Simulation summary

| crystal | space group | case | theory | remark | result | experimental value |
|---|---|---|---|---|---|---|
| La3Au4Sn4 | Immm | - | r²SCAN | - | ρ 10.12 g/cc; ΔE vs. competing phases 11 meV per atom; cohesive energy 4.31 eV atom⁻¹; electronic density of states at the Fermi level N(EF) 0.26 per eV per atom | - |
| trigonal TiAgRbF6 | P312, no. 149 | - | r²SCAN | - | net spin moment 0.00 Bohr magnetons per atom | - |
| antifluorite Be2B | - | - | PBE | - | ρ 2.01 g/cc; ΔE vs. competing phases 56 meV per atom; cohesive energy 4.53 eV atom⁻¹; electronic density of states at the Fermi level N(EF) 0.25 per eV per atom | density = 1.9 g/cm³ (X-ray density) |
| rhombohedral VTa3C3 | R3m, no. 160 | - | r2SCAN+rVV10 | - | net spin moment 0.00 Bohr magnetons per atom | - |
| Sr2CuGa2O7 | P-421m | - | r²SCAN | - | ΔEf -1.97 eV atom⁻¹ | - |
| orthorhombic K3BaC5N3 | Amm2, no. 38 | - | derived from G₀W₀@HSE06 | - | ΔEg (G₀W₀ − HSE06) 2.08 eV | - |
| cubic BiAuLi2 | F-43m, no. 216 | - | r2SCAN+rVV10 | - | ρ 9.21 g/cc; ΔE vs. competing phases 22 meV per atom; cohesive energy 2.83 eV atom⁻¹; electronic density of states at the Fermi level N(EF) 0.10 per eV per atom | - |
| monoclinic GaSe | C2/m, no. 12 | - | HSE06+D3 | - | ρ 4.74 g/cc | GaSe (phase not stated): density = 5.03 g/cm³ (298 K) |
| hexagonal Pb3Rh2MgTh3 | P63mc, no. 186 | - | r²SCAN | - | ΔEf -0.60 eV atom⁻¹ | - |
| tetragonal In2MgS4 | I-4, no. 82 | - | r²SCAN | - | cell volume per atom 25.6 Å3/atom | In2MgS4 (Fd-3m): volume = 21.80 Å³/atom (diffraction) |
| tetragonal MnNa4OF4 | P4/nmm, no. 129 | - | r²SCAN | - | ρ 3.39 g/cc; ΔE vs. competing phases 33 meV per atom; cohesive energy 4.10 eV atom⁻¹ | - |
| monoclinic CrLi2O3 | C2/c, no. 15 | - | r2SCAN+U | - | calculated lowest direct bandgap 1.93 eV | - |
| tetragonal Al5Fe4Nb | P4/nmm, no. 129 | - | r²SCAN | - | cell volume per atom 12.5 Å3/atom | - |
| orthorhombic Gd2TeS2 | Immm, no. 71 | - | r²SCAN | - | ρ 5.36 g/cc; ΔE vs. competing phases 6 meV per atom; cohesive energy 5.37 eV atom⁻¹ | - |
| trigonal ScRbTe2 | P-3m1, no. 164 | - | HSE06 | - | calculated lowest direct bandgap 1.93 eV | - |
| hexagonal Ge3O9B2 | P-6m2, no. 187 | - | PBE | - | cell volume per atom 27.2 Å3/atom | - |
| LuHfTaO6 | P-1 | - | r²SCAN | - | cell volume per atom 11.8 Å3/atom | - |
| orthorhombic HgBiTlTe3 | Cmcm, no. 63 | - | r2SCAN+rVV10 | - | ρ 8.44 g/cc; ΔE vs. competing phases 21 meV per atom; cohesive energy 2.46 eV atom⁻¹ | - |
| cubic KB2F7 | Pa-3, no. 205 | start: r²SCAN | GW (G₀W₀@r2SCAN) | - | calculated bandgap energy 14.14 eV | - |
| PdPtBe2 | I4/mmm | - | PBEsol | - | ΔEf -0.71 eV atom⁻¹ | - |
| Fe6Ge2P | P-62m | - | r²SCAN | - | largest atom-resolved magnetic moment 2.57 Bohr magnetons; saturation magnetisation μ_0M_s 1.37 T; absolute spin polarisation at the Fermi level 35 %; energy of the lowest non-ferromagnetic order relative to the ferromagnetic state 34 meV per magnetic atom | - |
| perovskite NiKF3 | Pm-3m, no. 221 | - | r²SCAN | - | calculated band gap volume deformation potential -0.90 eV; band gap pressure coefficient 10.4 meV per GPa; calculated derivative of the smallest direct bandgap with respect to ln V -1.12 eV; relative gain in the moments on expanding the lattice by 1% in volume 0.09 % | - |
| tetragonal NiLaKO3 | P4/mmm, no. 123 | - | r2SCAN+U | the magnetic order is undecided | net spin moment 0.00 Bohr magnetons per atom | - |
| trigonal TeS | P3121, no. 152 | - | PBE | - | cell volume per atom 30.8 Å3/atom | - |
| VBeB4 | Pmma | - | r²SCAN | - | ΔEf -0.26 eV atom⁻¹ | - |
| tetragonal VCsTe2 | I-4m2, no. 119 | - | PBE | - | ΔEf -0.51 eV atom⁻¹ | - |
| cubic LiCH3 | I-43m, no. 217 | - | r²SCAN | - | cell volume per atom 8.8 Å3/atom | - |
| InVO4 | Cmcm | element: Li | r2SCAN+U | - | mean binding energy of lithium atoms occupying interstitial voids 2.25 eV atom⁻¹; average open-circuit voltage (OCV) for Li insertion 2.25 V; volume increase of the Li-filled structure relative to the unfilled host 0.1 %; moles of Li atoms taken up per mole of host formula units 1; energy above the convex hull of competing phases when fully loaded with lithium 87 meV per atom | - |
| vacancy-ordered double perovskite PbCs2Cl6 | Fm-3m, no. 225 | - | r2SCAN+U | - | ΔEf -1.60 eV atom⁻¹ | - |
| tetragonal GaNaS2 | I-42d, no. 122 | - | r2SCAN+rVV10 | - | ΔEf -1.13 eV atom⁻¹ | - |
| tetragonal ordered Ta0.5Nb2.5Si2 | P4/m, no. 83 | - | r²SCAN | - | net spin moment 0.00 Bohr magnetons per atom | - |
| triclinic GaNiLi2O4 | P-1, no. 2 | - | r2SCAN+U | - | cell volume per atom 8.6 Å3/atom | - |